{"formula": "SrNbO2Se", "sg": "P4/mmm", "case": "external pressure of 5 GPa", "xc": "PET-MAD-S 1.6 (machine-learned potential)", "volume per atom [Å³/atom]": 17}
{"formula": "ordered GaP0.5Sb0.5", "sg": "P-4m2", "case": "biaxially strained by +1% in the (001) plane", "xc": "PBE+D4", "volume per atom [Å³/atom]": 24}
{"formula": "ordered NbAs0.5P0.5", "sg": "Pc", "case": "external pressure of 6 GPa", "xc": "PET-OMAD-S+D3(BJ) (machine-learned potential)", "volume per atom [Å³/atom]": 15}
{"formula": "ordered Zr0.5Ti0.5S2", "sg": "P-4m2", "xc": "GGA-PBEsol", "volume per atom [Å³/atom]": 19}
{"formula": "MnFe2PdNi12", "sg": "R-3m", "xc": "PET-OMat-S (machine-learned potential)", "volume per atom [Å³/atom]": 11}
{"formula": "HfVSe4", "sg": "P-3m1", "case": "biaxially strained by +1% in the (0001) plane", "xc": "PBE+D3(BJ)", "volume per atom [Å³/atom]": 22}
{"formula": "ε-indium(II) selenide", "case": "biaxially strained by -2.4% in the (0001) plane", "xc": "RPBE+D3", "volume per atom [Å³/atom]": 29}
{"formula": "ordered Mg0.4Zn0.6O", "sg": "R3m", "xc": "MACE-MPA-0 (machine-learned potential)", "volume per atom [Å³/atom]": 12}
{"formula": "TiNbO4", "sg": "I-4m2", "case": "uniaxial strain ∥ [110]: -0.8%", "xc": "MACE-MPA-0 (machine-learned potential)", "volume per atom [Å³/atom]": 12}
{"formula": "elemental selenium (Se)", "sg": "P3_121", "case": "biaxially strained by +3% in the (0001) plane", "xc": "r2SCAN+rVV10", "volume per atom [Å³/atom]": 28, "experimental value": "unstrained Se (P3121): volume 26.10 Å³/atom (diffraction)"}
{"formula": "ordered W0.5Mo0.5SSe", "sg": "Pm", "case": "biaxially strained by +1.5% in the (001) plane", "xc": "r2SCAN+D3(BJ)", "volume per atom [Å³/atom]": 20}
{"formula": "HfVS4", "sg": "P2_1/c", "xc": "GGA-PBEsol", "volume per atom [Å³/atom]": 19}
{"formula": "ordered MgGe0.5Si0.5O3", "sg": "R3", "case": "R3 ordered phase, 25% dissimilar pairs", "xc": "GGA-PBE", "volume per atom [Å³/atom]": 10}
{"formula": "Mn2PtNi", "sg": "Pmmm", "case": "+1.5% biaxial strain in the (001) plane", "xc": "RPBE", "remark": "doubtful", "volume per atom [Å³/atom]": 13}
{"formula": "hexagonal gallium monophosphide", "xc": "LDA", "volume per atom [Å³/atom]": 20, "experimental value": "GaP (F-43m): volume 20.24 Å³/atom (diffraction)"}
{"formula": "SmPd2Ga2", "sg": "I4/mmm", "case": "+2% biaxial strain in the (110) plane", "xc": "SevenNet-l3i5 (machine-learned potential)", "remark": "doubtful: it relaxed to a cell whose proportions differ from the given one's by over 8%", "volume per atom [Å³/atom]": 19, "experimental value": "unstrained SmPd2Ga2 (I4/mmm): volume 18.52 Å³/atom (298 K, diffraction)"}
{"formula": "Ta2MoSi6", "sg": "C222", "xc": "GGA-PBE", "volume per atom [Å³/atom]": 14}
{"formula": "Li2InPb", "sg": "Fm-3m", "xc": "r²SCAN", "volume per atom [Å³/atom]": 20}
{"formula": "Ca2SbTaO6", "sg": "I4/m", "case": "at 2 GPa", "xc": "GGA-PBE", "volume per atom [Å³/atom]": 14}
{"formula": "CdZnO2", "sg": "P3m1", "xc": "GGA-PBEsol", "volume per atom [Å³/atom]": 14}
{"formula": "scandium sesquitelluride (Sc2Te3)", "sg": "R-3m", "xc": "PBE+D3(BJ)", "volume per atom [Å³/atom]": 28, "experimental value": "Sc2Te3 (Fddd): volume 29.41 Å³/atom (298 K, diffraction)"}
{"formula": "Ge3Si11", "sg": "Imm2", "case": "external pressure of 6 GPa", "xc": "GGA-PBE", "volume per atom [Å³/atom]": 20}
{"formula": "CdInGaO4", "sg": "R3m", "xc": "GGA-PBEsol", "volume per atom [Å³/atom]": 13}
{"formula": "ordered Si0.5Sn0.25Ge0.25O2", "sg": "Cmm2", "xc": "GGA-PBEsol", "volume per atom [Å³/atom]": 9}
{"formula": "ordered Ge0.625Si0.375", "sg": "P3m1", "case": "uniaxial strain ∥ [11-20]: +0.5%", "xc": "GFN1-xTB (tight binding)", "volume per atom [Å³/atom]": 23}
{"formula": "ScTaO4", "sg": "Cmc21", "xc": "GGA-PBEsol", "volume per atom [Å³/atom]": 13}
{"formula": "cobalt monotelluride (CoTe)", "sg": "P6_3/mmc", "xc": "r²SCAN", "volume per atom [Å³/atom]": 17}
{"formula": "Hf2TaC3", "sg": "Immm", "xc": "GGA-PBEsol", "volume per atom [Å³/atom]": 12}
{"formula": "La2ScAlO6", "sg": "P4/mmm", "case": "external pressure of 4 GPa", "xc": "PET-OMat-S (machine-learned potential)", "volume per atom [Å³/atom]": 12}
{"formula": "tantalum monoarsenide (TaAs)", "sg": "I4_1md", "xc": "optB88-vdW", "volume per atom [Å³/atom]": 18}
{"formula": "GaAl2N3", "sg": "P3m1", "xc": "LAK", "volume per atom [Å³/atom]": 11}
{"formula": "ordered Sc0.5Al0.5N", "sg": "R-3m", "case": "R-3m ordered phase, 25% dissimilar pairs", "xc": "GGA-PBEsol", "volume per atom [Å³/atom]": 10}